Calculated properties

- zinc-blende HgSe (space group F-43m), (110) surface, 6.5 Å film: r²SCAN surface energy 0.22 J/m2
- monoclinic W3GeSi5 (space group Cm), neutral carbon interstitial (C_i), 27-atom cell, chemical potentials of the pure elements: PBE formation energy 4.04 eV
- alpha-Sc: PET-OMat-S (machine-learned potential) volume 24.7 Å³/atom [expt.: volume = 24.81 Å³/atom (diffraction)]
- monoclinic GaIn2Sb2As (space group Cm), aluminum dopant on a gallium site (AlGa), on 1 of 6 sublattice sites: LDA (remark: doubtful: it includes the strain energy of another functional's geometry) substitution energy -0.18 eV
- thorutite (Ti2ThO6), (010)-oriented surface, film thickness 5.7 Å: PBEsol theoretical band gap 2.91 eV
- trigonal ordered W0.5Mo0.5Al5 (space group P312), gallium dopant on an aluminum site (GaAl) (site 4 of 5), on 1 of 40 sublattice sites: PBEsol lattice constant a 4.877 Å, lattice constant c 8.828 Å, mean distance from the doped site to its 12 nearest neighbours 2.785 Å, change in volume per atom 0.019 %
- cubic ordered Si0.5Sn0.5 (space group F-43m): LDA theoretical band gap 0.48 eV
- (110)-oriented rocksalt SnSe surface, film thickness 8.4 Å: PBEsol surface energy 0.32 J/m2
- tetragonal PtPdS2 (space group I4122): LDA (remark: doubtful: it includes the strain energy of another functional's geometry) energy of mixing from PtS and PdS in the P42/mmc structure -0.443 meV/atom
- monoclinic ScInTe3 (space group Cm): LDA (remark: doubtful: it includes the strain energy of another functional's geometry) formation energy -0.74 eV/atom
- (100)-oriented orthorhombic CoFeTe2 surface (space group Imm2), film thickness 5.9 Å: PBEsol magnetic moment 0.44 μB/atom
- tetragonal TaZrC2 (space group P4/mmm): PET-OMAD-S (machine-learned potential) elastic Debye temperature 571.0 K
- InTe (space group I4/mcm), (101) surface, 5.4 Å film: HSEsol electron affinity 4.01 eV
- massicot (PbO), two-dimensional structure, thickness 1 layer: PBE+D3(BJ) electron affinity 2.03 eV
- rhombohedral MoAsF (space group R3m), two-dimensional structure, thickness 1 layer: LDA (remark: doubtful) ionization potential 6.02 eV
- MnPSe3, two-dimensional structure: PBE (remark: not the ground state) work function 4.93 eV